DFT results

Within DFT (PBEsol), ScY2 [Cmcm] (keeping the La2Sc lattice) is found to have an electron-phonon coupling parameter of 0.666 and an electron mean free path λ (300 K) of 1.579 nm.
Mo2Ti [Cmmm] was studied in PET-OMAD-S (machine-learned potential) (remark: without LO-TO splitting), where its highest-frequency Γ mode without LO–TO splitting equals 283 cm^-1.
Within PET-OMAD-S (machine-learned potential), Si5C [P-6m2] (ε_[1-100] = -1%, uniaxial) is found to have a lowest zone-centre optic mode frequency (negative when imaginary) of 63.25 cm^-1.
Within PET-OMat-S (machine-learned potential), Zr2CdN [Cmcm] is found to have a bulk modulus K of 116 GPa.
Ni3Pt6CoFe2 [C2/m] was studied in r2SCAN+rVV10, where its V/N equals 13.3 Å³ per atom.
RuIn3 [P42/mnm] (+0.8% uniaxial strain along [110]) was studied in optB86b-vdW, where its calculated min. direct gap equals 0.520 eV.
AlGa2NP2 [I-4m2] (ε_[001] = -3%, uniaxial) was studied in DFT (PBEsol), where its V/N equals 16.8 Å³ per atom.
Within r2SCAN meta-GGA, ordered Rb0.5K1.5S [P-4m2] is found to have a V/N of 35.2 Å³ per atom.
Co4TiSc [F-43m] was studied in LDA+SOC, where its calculated band-gap energy equals 0.00 eV.
Pd2SrP4 [I4/mmm] was studied in HSE06 hybrid DFT, where its heat of formation equals -0.74 eV per atom.
BaSiN2 [I-42d] was studied in HSE06 hybrid DFT, where its lattice constant a equals 5.516 Å, its c equals 7.532 Å, its crystal density equals 5.607 g/cm^3 and its mean nearest-neighbour distance equals 2.009 Å.
Ga2O3 [R-3] was studied in HSE06+BSE, where its real part of the complex refractive index at 589 nm with excitonic effects equals 2.087. In experiments on Ga2O3 (C2/m), the refractive index is 1.93.
Ba3SSe2 [Immm] was studied in PET-OMAD-S (machine-learned potential), where its heat of formation equals -2.05 eV per atom.
BaCaBiF [P4/nmm] was studied in DFT (PBEsol), where its bulk modulus K equals 33 GPa.
ZnGaAsS [R3m] was studied in r2SCAN meta-GGA, where its crystal density equals 4.726 g/cm^3, its mean nearest-neighbour distance equals 2.376 Å, its lattice constant a equals 3.922 Å, its c equals 19.16 Å and its Zn-site bond length averaged over the 4 nearest neighbours equals 2.407 Å.
Within PBEsol+SOC, ordered Ni2Sn0.5Si0.5O4 [F-43m] is found to have a net magnetization of 0.57 Bohr magnetons per atom.
SrCaSn2TeS3 [Pm] was studied in HSE06 hybrid DFT (remark: doubtful: the cells may differ in a second way, such as a distortion that only some of them made, so their differences needn't come from the stated change), where its calculated band-gap energy equals 1.53 eV.
Within SCAN, SrMn2Bi2 [P-3m1] (on the lattice of CaMn2Bi2) is found to have a net magnetization of 1.97 Bohr magnetons per atom.
Within HSE06 hybrid DFT, LaZn2P2 [I4/mmm] is found to have a V/N of 18.8 Å³ per atom.
Within DFT (PBEsol), TaInO4 [I41/a] (keeping the BiTaO4 lattice) is found to have an average high-frequency dielectric constant of 5.444, a mean long-wavelength refractive index of 2.333 and a birefringence (ne − no) of -0.116.
Al5InAs3P3 [P3m1] (-3% (0001) biaxial strain, out-of-plane dimension fixed) was studied in GFN1-xTB (tight binding), where its elastic strain energy equals 20.75 meV/atom and its half-trace of the in-plane stress tensor (compression negative) equals -5.295 GPa.
ordered In0.75Ga0.25As0.75Sb0.25 [Cm] was studied in HSE06 hybrid DFT, where its calculated band-gap energy equals 0.00 eV.
Ag3SO4F [P-43m] was studied in rMGGAC, where its calculated band-gap energy equals 1.38 eV.
RbNa2As [Fm-3m] was studied in PET-MAD-S 1.6 (machine-learned potential), where its Voigt–Reuss–Hill shear modulus equals 10.59 GPa, its isotropic Young's modulus in the Voigt–Reuss–Hill (VRH) scheme equals 27.60 GPa, its c11 equals 41.69 GPa, its c12 equals 14.27 GPa, its c44 equals 8.90 GPa and its νH equals 0.303.
Within DFT (PBEsol), Pt3Mo [I4/mmm] is found to have a V/N of 14.9 Å³ per atom.
C [Fd-3m] (+2.4% biaxial strain in the (110) plane, other dimensions held) was studied in CAM-B3LYP, where its calculated band-gap energy equals 8.39 eV. In experiments on unstrained C (diamond, Fd-3m), the band gap is 5.48 eV (0 K).
WB4 [P63/mmc] was studied in r2SCAN meta-GGA, where its lattice constant a equals 2.950 Å, its c equals 10.96 Å, its crystal density equals 9.135 g/cm^3 and its mean nearest-neighbour distance equals 1.823 Å.
LaAg2Au2In [Imm2] was studied in DFT-LDA (remark: doubtful: it includes the strain energy of another functional's geometry), where its ΔE_mix vs. F-43m LaAg4In and F-43m LaAu4In equals -27.71 meV/atom.
Au2CaGeSe2Te2 [C2] (on the lattice of Au2CaSiSe2Te2) was studied in HSE06 hybrid DFT, where its calculated band-gap energy equals 0.22 eV.
TaPd2P2 [P-3m1] was studied in PBEsol+DMFT, where its long-time d-shell moment in the paramagnet (maximum over sites) equals 0.012 μ_B, its maximum instantaneous local moment of a d shell equals 0.786 μ_B and its quasiparticle mass enhancement 1/Z equals 1.020.
Within WC, ordered PbSn2Te1.5Se1.5 [C2/m] (remark: doubtful: it includes the strain energy of another functional's geometry) is found to have a heat of formation of -0.38 eV per atom.
Within optB88-vdW, monoclinic Cu2SiS3 is found to have a calculated min. direct gap of 1.090 eV. Experiment gives it a band gap of 2.56 eV (powder).